{"compound": "HfZrO4", "space_group": "Pmmn", "system": "ε_biax = +0.8% in the (001) plane", "method": "DFT (LDA)", "longest distance from Hf to its first shell of neighbours [Å]": 2.324, "strain normal to the (001) plane [%]": -0.330}
{"compound": "K3Ca2SbO6", "space_group": "Fddd", "system": "ε = -3.6% along [010], all other strain components zero", "method": "DFT-PBEsol", "energy relative to the unstrained cell [meV/atom]": 10.73, "uniaxial stress, positive in tension [GPa]": -6.549}
{"compound": "Pt2SSe3", "space_group": "P-1", "method": "optB88-vdW", "remark": "doubtful: it relaxed to a cell whose proportions differ from the given one's by over 8%", "formation energy [eV/atom]": -0.41}
{"compound": "Mg2ZnO3", "space_group": "C2/m", "method": "revTPSS", "remark": "doubtful: it includes the strain energy of another functional's geometry", "energy relative to the C2/m order with 50% unlike pairs [meV/atom]": 3.773}
{"compound": "ZrV2N3", "space_group": "C2/m", "method": "DFT-PBE", "remark": "doubtful: the run may have ended in a false, metastable or unconverged electronic or spin state", "magnetic moment [μB/atom]": 0.00}
{"compound": "Ti2SSe2Te", "space_group": "P3m1", "method": "PBE+D3(BJ)", "density of states within about 0.2 eV of the Fermi level [states/eV per atom]": 0.596}
{"compound": "In3Al2As2Sb3", "space_group": "Imm2", "method": "CHGNet 0.3.0 (machine-learned potential)", "volume [Å³/atom]": 30.8}
{"compound": "SrBaRu2O6", "space_group": "P4/mmm", "system": "ε_biax = -1% in the (001) plane", "method": "DFT-PBEsol", "volume [Å³/atom]": 12.1}
{"compound": "MoS2", "system": "ultrathin sheet, -1.2% equibiaxial in-plane strain", "method": "DFT (LDA)", "electron effective mass [m_e]": 0.48}
{"compound": "alpha-quartz SiO2", "space_group": "P3221", "system": "+1% uniaxial strain along [0001]", "method": "PET-MAD-S 1.6 (machine-learned potential)", "energy relative to the unstrained cell [meV/atom]": 0.399, "uniaxial stress, positive in tension [GPa]": 1.007}
{"compound": "rutile GeO2", "space_group": "P42/mnm", "method": "DFT-PBEsol", "remark": "doubtful", "energy relative to the P41212 structure [meV/atom]": -92.71}
{"compound": "akimotoite (MgSiO3)", "space_group": "R-3", "system": "under uniaxial strain of +2% in the [0001] direction", "method": "rigid-ion Morse (force field)", "energy relative to the unstrained cell [meV/atom]": 3.707, "uniaxial stress, positive in tension [GPa]": 6.383}
{"compound": "As2Te3", "space_group": "C2/m", "system": "under uniaxial strain of +1.6% in the [100] direction", "method": "PBE+D3(BJ)", "remark": "without LO-TO splitting", "highest zone-center phonon [cm-1]": 192, "experimental value": "unstrained As2Te3 (alpha, monoclinic, C2/m): highest zone-centre phonon 200 cm⁻¹ (powder, 300 K, Raman spectroscopy)"}
{"compound": "FeCoNi2", "space_group": "Pmm2", "system": "under uniaxial strain of +1% in the [001] direction", "method": "optB86b-vdW", "magnetic moment [μB/atom]": 1.36}
{"compound": "W2Se3Te", "system": "sheet, +0.75% uniaxial strain in its plane, at right angles to a shortest lattice vector", "method": "DFT-PBE", "lattice constant a [Å]": 3.375, "lattice constant b [Å]": 5.886, "mean distance to the nearest neighbour [Å]": 2.582, "height between the outermost atoms [Å]": 3.563, "shortest distance from W to its first shell of neighbours [Å]": 2.549, "longest distance from W to its first shell of neighbours [Å]": 2.738}
{"compound": "Au2Pb", "space_group": "Fd-3m", "method": "DFT (r2SCAN)", "lowest optical phonon at the zone centre (negative if imaginary) [cm⁻¹]": -25.00}
{"compound": "half-Heusler IrMnSb", "space_group": "F-43m", "method": "DFT-PBEsol", "volume [Å³/atom]": 18.3}
{"compound": "L10 PdZn", "system": "under uniaxial strain of -1.6% in the [001] direction", "method": "DFT-PBEsol", "remark": "without LO-TO splitting", "highest zone-center phonon [cm-1]": 216}
{"compound": "AuLi2AsS4", "space_group": "P-42m", "method": "SevenNet-l3i5 (machine-learned potential)", "volume [Å³/atom]": 22.0}
{"compound": "Si5Sn", "space_group": "R32", "method": "PET-MAD-S 1.6 (machine-learned potential)", "elastic constant C44 [GPa]": 20.86}
{"compound": "ZrVN2", "space_group": "R-3m", "method": "MACE-MPA-0 (machine-learned potential)", "volume [Å³/atom]": 10.4}
{"compound": "α-Ta2C", "system": "ε_biax = +2% in the (0001) plane", "method": "DFT-PBEsol", "density of states within about 0.2 eV of the Fermi level [states/eV per atom]": 0.252, "mean Fermi velocity [10⁵ m/s]": 3.965, "energy relative to the unstrained cell [meV/atom]": 18.19, "mean in-plane stress, positive in tension [GPa]": 10.69}
{"compound": "GeF2", "space_group": "P2_12_12_1", "system": "ε_biax = -3% in the (100) plane", "method": "rev-vdW-DF2", "lattice constant a [Å]": 4.838, "lattice constant b [Å]": 5.049, "lattice constant c [Å]": 7.709, "density [g/cm³]": 3.902, "mean distance to the nearest neighbour [Å]": 1.911, "shortest distance from F to its first shell of neighbours [Å]": 1.906, "experimental value": "GeF2 (P212121): a = 4.682, b = 5.158, c = 8.312 Å (diffraction, on the paper's own axes); unstrained GeF2 (orthorhombic, P212121): density 3.64 g/cm³ (298 K)"}
{"compound": "PtPd2NiSi4", "space_group": "Pm", "method": "PET-OMat-S (machine-learned potential)", "lowest optical phonon at the zone centre (negative if imaginary) [cm⁻¹]": 73.79}